Simulation summary

Cd2Hg3S2Te3 [Cm] by hybrid DFT (HSE06) -> calculated band gap 0.2 eV
Pb5ZnS3Te3 [P3m1], keeping the Pb5CdS3Te3 lattice by r2SCANh -> onset of strong absorption (10 per μm) 1.938 eV, reflectance at 589 nm 46.25 %, refractive index at 589 nm 5.120, extinction coefficient at 589 nm 0.806, refractive index at 193 nm 1.189, extinction coefficient at 193 nm 1.841
Si4Ge3Sn [Amm2] by DFT (PBEsol) -> volume 23 Å³ per atom
SrCu2Se2 [C2/c] by DFT (PBEsol) -> bulk modulus 52 GPa
C10H24P2O4 [C2/m], external pressure of 2 GPa by mBEEF (remark: doubtful) -> hole mass (harmonic mean over directions) 2.466 m_e
HfTa2SiC4 [P3m1] by DFT (LDA) -> density of states within about 0.2 eV of the Fermi level 0.205 states/eV per atom
TlGaSSe [P3m1], +1.5% axial strain in the [1-100] direction by HSE06+D3 -> lattice constant a 3.871 Å, lattice constant c 8.203 Å, density 6.066 g/cm³, mean distance to the nearest neighbour 2.518 Å, shortest distance from Se to its first shell of neighbours 2.653 Å, longest distance from Se to its first shell of neighbours 2.657 Å
xenon [Fm-3m] by r2SCAN+D3(BJ) -> energy relative to the hcp structure 0.02 meV/atom
Hf5ZrGa2O2 [Amm2] by hybrid DFT (HSE06) -> volume 16 Å³ per atom
barium metaniobate [Pmma], biaxially strained by +0.8% in the (010) plane by TPSSh -> calculated band gap 2.8 eV; vs experiment: unstrained BaNb2O6 (C2221): band gap = 3.84 eV (powder, diffuse reflectance)
FeCoPd5 [R3m] by DFT (r2SCAN) -> volume 14 Å³ per atom
C4H20Cl6Ir2O6 [P-1], biaxially strained by +0.8% in the (001) plane by r2SCAN+D3(BJ)-ATM (remark: doubtful) -> hole mass (harmonic mean over directions) 7.531 m_e